Calculated properties

| compound | symmetry | system | functional | remark | result | observed |
|---|---|---|---|---|---|---|
| MgYCu2 | P63/mmc | at p = 20 GPa | LAK | - | DOS within ~0.2 eV of EF 0.649 states/eV per atom | - |
| Ni3Rh5 | P4/mmm | - | LDA | - | DOS within ~0.2 eV of EF 1.698 states/eV per atom | - |
| AuCu3-type PuAl3 | - | - | LDA | not the ground state | DOS within ~0.2 eV of EF 1.957 states/eV per atom; average electron speed at the Fermi level 1.442 10⁵ m/s; DOS spin polarization near EF 71.79 %; highest spin magnetic moment among all atomic sites 4.689 μ_B | - |
| Hf4AuGeC2 | P-6m2 | +3% biaxial strain parallel to (0001), zero out-of-plane strain | PBEsol | - | DOS within ~0.2 eV of EF 0.469 states/eV per atom; E(ε) − E(0) 32.82 meV/atom; mean in-plane stress σ∥ (positive = tensile) 10.40 GPa | - |
| CoPt3 | Pm-3m | uniaxial strain ∥ [001]: +1% | LDA (VWN) | - | DOS within ~0.2 eV of EF 1.393 states/eV per atom; average electron speed at the Fermi level 3.350 10⁵ m/s; DOS spin polarization near EF -39.75 %; highest spin magnetic moment among all atomic sites 1.873 μ_B | unstrained CoPt3 (Pm-3m): ordered moment = 1.64 μB (for Co, polarized neutron diffraction) |
| WCu8 | I4/mmm | - | HSE12 | - | DOS within ~0.2 eV of EF 0.321 states/eV per atom | - |
| Nb7Mo | P4/mmm | - | MS0 | - | DOS within ~0.2 eV of EF 1.255 states/eV per atom | - |
| ordered In0.5Ga0.5As0.5Sb0.5 | P4/mmm | at p = 0.5 GPa | HSE06 | - | DOS within ~0.2 eV of EF 0.445 states/eV per atom; average electron speed at the Fermi level 9.672 10⁵ m/s | - |